Calculated properties

DFT (PBE) gives GeSi5 [I-4m2, tetragonal] (-2.25% biaxial strain in the (001) plane) a strain energy of 11.14 meV atom⁻¹ and an average of the two in-plane principal stresses (tension taken as positive) of -3.870 GPa.
PBE+D3(BJ) gives shcherbinaite (vanadia) (at 0.5 GPa) a volume of 12.7 A^3/atom. In the lab, V2O5 (Pmmn) at ambient pressure shows a volume of 12.65 Å³/atom (diffraction).
DFT-LDA gives CsO3Cl [Pmn21] (+1.5% biaxial strain in the (100) plane) an electron effective mass of 1.30 m₀.
DFT (PBEsol) predicts that Cd5HgS6 [P3m1, trigonal] has a minimum optical phonon frequency ω_min at the Γ point (imaginary modes negative) of 21.90 1/cm.